Calculated properties

We ran MS-B86bl on cobalt monosilicide [#12] and found that its computed electronic band gap is 0.0 eV.
In the lab, TaN (P6/mmm) shows a volume of 11.31 Å³/atom (diffraction). When tantalum nitride [#63] is calculated with r²SCAN+SOC, the cell volume per atom is 11 Å³/atom.
When Rb$_{2}$AuH$_{5}$ [#107] (+3.6% (001) biaxial strain, out-of-plane dimension fixed) is calculated with G0W0+BSE, the exciton binding energy (lowest direct state) is 1.516 eV and the energy of the first bright exciton is 3.102 eV.
In experiments on WSSe (P3m1), the optical gap is 1.84 eV (film, 1 layer, photoluminescence band centre). We ran HSE06+D3 on WSSe [#187] (+2.4% shear deformation between [1-100] and [0001]) and found that its computed electronic band gap is 1.3 eV.
When YSc$_{2}$InN$_{4}$ [#123] (+1% (001) biaxial strain) is calculated with MACE-MPA-0 (machine-learned potential), the E$_{strained}$ − E$_{unstrained}$ is 2.917 meV per atom and the mean in-plane stress (negative in compression) is 3.590 GPa.
When GaAlB2N4 [Pm] (-1.5% biaxial strain in the (010) plane) is calculated with LDA, the cell volume per atom is 8 Å³/atom.
When Ta2NiPdAl2 [C2/m] is calculated with GGA-PBEsol, the cell volume per atom is 14 Å³/atom.
When K$_{3}$Sc$_{3}$TeSe$_{5}$ [#8] is calculated with GGA-PBEsol (remark: doubtful), the electron band mass is 0.64 m0.
We ran MACE-MPA-0+D3(BJ) (machine-learned potential) on orthorhombic bismuth sulfide (-0.75% (100) biaxial strain) and found that its E$_{strained}$ − E$_{unstrained}$ is 0.761 meV per atom and its mean in-plane stress (negative in compression) is -0.675 GPa.
Experimentally, YVO4 (I41/amd) has a thermal conductivity of 8.9 W/(m K) (in the basal plane, 295 K, quasi-one-dimensional flash method) and a thermal conductivity of 9.5 W/(m K) (single crystal, along c, undoped, approximate literature average). We ran r²SCAN on yttrium orthovanadate [#125] and found that its lowest optical phonon frequency at Γ (imaginary shown as negative) is 142.4 cm⁻¹, its direction-averaged lattice contribution to the thermal conductivity at 300 K is 6.531 W/(m·K), its phonon thermal conductivity perpendicular to the c-axis at 300 K is 6.186 W/(m·K), its lattice contribution to the c-axis thermal conductivity at 300 K is 7.221 W/(m·K) and its κ$_{l}$,avg (300 K, no isotope scattering) is 6.535 W/(m·K).
When InGa$_{4}$P$_{2}$Bi$_{3}$ [#160] is calculated with r²SCAN, the cell volume per atom is 28 Å³/atom.
When Mo$_{3}$Ag [#10] is calculated with EAM (force field) (remark: without LO-TO splitting), the maximum zone-center phonon frequency (no LO-TO splitting) is 256 cm⁻¹.
We ran LDA on ordered ZnSe$_{0.25}$Te$_{0.75}$ [#123] and found that its density of states within about 0.2 eV of the Fermi energy is 0.422 states/eV per atom, its Hill-averaged shear modulus G$_{H}$ is 33.52 GPa, its polycrystalline Young's modulus (Hill) is 86.89 GPa, its c$_{11}$ is 119.0 GPa, its c$_{12}$ is 59.03 GPa and its c$_{13}$ is 43.61 GPa.
We ran HSE on CsSnH [#40] and found that its cell volume per atom is 35 Å³/atom.
When MgHgZn2Te4 [I-42m] is calculated with GGA-PBEsol (remark: doubtful), the static ε$_{r}$ is 13.
We ran r²SCAN+D3(BJ) on RbTaOIBr$_{3}$ [#1] and found that its electron band mass is 1.62 m0.
When Ti$_{2}$Ta$_{5}$W [#5] is calculated with GGA-PBEsol, the longitudinal wave velocity of the polycrystalline aggregate is 4.362 km s⁻¹, the S-wave velocity of the polycrystalline material is 2.090 km s⁻¹ and the Debye temperature from elastic wave velocities is 271.8 K.
When InGa$_{4}$Sb$_{3}$P$_{2}$ [#44] is calculated with PET-MAD-S 1.6+D3(BJ) (machine-learned potential), the cell volume per atom is 26 Å³/atom.
We ran GGA-PBEsol on YAgSSe [#4] and found that its bulk modulus is 64 GPa.
When YZr2N3 [I4/mmm] (+1% biaxial strain in the (001) plane) is calculated with HSE, the density of states within about 0.2 eV of the Fermi energy is 0.205 states/eV per atom, the E$_{strained}$ − E$_{unstrained}$ is 4.035 meV per atom and the mean in-plane stress (negative in compression) is 4.972 GPa.
Experiment gives unstrained CuInSe2 (I-42d) a highest zone-centre phonon of 212 cm⁻¹ (unpolarised far-infrared reflectivity). We ran r²SCAN on α-copper indium diselenide (+1.6% strain applied along the [110] axis) (remark: without LO-TO splitting) and found that its maximum zone-center phonon frequency (no LO-TO splitting) is 208 cm⁻¹.
We ran r²SCAN on Ag$_{3}$Ga$_{2}$ [#164] and found that its formation enthalpy is 0.0 eV/atom.
When TiPt$_{2}$S$_{2}$Se$_{4}$ [#12] is calculated with HSE06+D3(BJ), the bulk modulus is 53 GPa.
We ran MACE-MPA-0 (machine-learned potential) on Ni$_{3}$Au$_{3}$Ag$_{2}$ [#42] and found that its S-wave velocity of the polycrystalline material is 1.623 km s⁻¹ and its Debye temperature from elastic wave velocities is 219.0 K.
We ran GGA-PBEsol on ScAgSe2 [C2/m] and found that its S-wave velocity of the polycrystalline material is 2.009 km s⁻¹ and its Debye temperature from elastic wave velocities is 237.2 K.
When ordered TiS$_{1.25}$Te$_{0.75}$ [#156] (+1.2% strain applied along the [11-20] axis) is calculated with HSE06+D3(BJ), the cell volume per atom is 21 Å³/atom.
Measurements on Sc2S3 (Fddd) find a band gap of 2.8 eV. When scandium(III) sulfide [#71] is calculated with revPBE0, the computed electronic band gap is 2.8 eV.
When NiAgCu$_{3}$Al$_{2}$ [#8] is calculated with GGA-PBEsol, the formation enthalpy is -0.2 eV/atom.
When BaLuO$_{6}$I [#149] (+1% (0001) biaxial strain) is calculated with MACE-MPA-0 (machine-learned potential) (remark: without LO-TO splitting), the maximum zone-center phonon frequency (no LO-TO splitting) is 658 cm⁻¹.
We ran r²SCAN on ScPt$_{2}$Pb [#225] and found that its formation enthalpy is -0.7 eV/atom.
We ran r²SCAN on PTaO4 [Amm2] and found that its highest Gamma-point phonon wavenumber of the calculated cell is 1118 cm⁻¹.
We ran r²SCAN on LaPdIn2Si [Imm2] and found that its lowest optical phonon frequency at Γ (imaginary shown as negative) is 26.95 cm⁻¹.